PBE0 run on HfNiSi (F-43m) finished: computed band-gap energy = 1.56 eV
DFT (r2SCAN) run on Sr2TaSnO6 (P4/mmm), at p = 10 GPa finished: computed band-gap energy = 0.00 eV
HSE06@PBE run on cubic perovskite cesium cadmium fluoride, under biaxial strain of +1% in the (001) plane finished: computed band-gap energy = 5.19 eV
PBE+D3 run on In2SeS (Pmn2_1), under biaxial strain of -0.8% in the (001) plane finished: computed band-gap energy = 1.16 eV
HSE06@PBE run on molybdomenite (lead selenite), under biaxial strain of -0.8% in the (001) plane finished: computed band-gap energy = 3.92 eV [lab value: unstrained PbSeO3 (P21/m): band gap = 3.17 eV]
DFT (PBE) run on Cs4SnWCl12 (P4/mmm) finished: computed band-gap energy = 0.00 eV
DFT (LDA) run on ZrWS4 (P2/m), at p = 1.5 GPa finished: computed band-gap energy = 0.00 eV
DFT (r2SCAN) run on Sn5Te4 (I4/mmm) finished: computed band-gap energy = 0.00 eV
DFT (PBEsol) run on Cu3In2GaSe6 (P-4m2), under biaxial strain of +0.5% in the (001) plane finished: computed band-gap energy = 0.00 eV
HSE06@PBE run on calcium fluoride (CaF2) (Fm-3m) finished: computed band-gap energy = 9.51 eV [lab value: band gap = 11.92 eV]
DFT (PBEsol) run on K3NaTe2O6 (P-3) finished: computed band-gap energy = 3.52 eV
HSE06@PBE run on Cd2ZnSSe2 (Cm), under biaxial strain of -2% in the (100) plane (remark: doubtful: the k-mesh, or the interpolation on it, may be too coarse) finished: computed band-gap energy = 1.61 eV
PW91 run on TaMoCN (Pmm2) finished: computed band-gap energy = 0.00 eV
hybrid DFT (HSE06) run on Ge2SSe (R-3m), at 4 GPa (remark: doubtful: the step to a band edge, which was taken from another method's bands, may not hold here) finished: computed band-gap energy = 0.00 eV [lab value: Ge2SSe (alloy, Pnma) at ambient pressure: band gap = 1.28 eV (optical absorption)]
DFT (r2SCAN) run on 2H-silicon carbide, (11-20)-plane biaxial strain: +2%, cell clamped out of plane finished: computed band-gap energy = 2.59 eV [lab value: unstrained SiC (2H, P63mc): band gap = 3.3 eV]
DFT (PBE) run on Zn3STe2 (Cm), under biaxial strain of +1.5% in the (010) plane finished: computed band-gap energy = 0.50 eV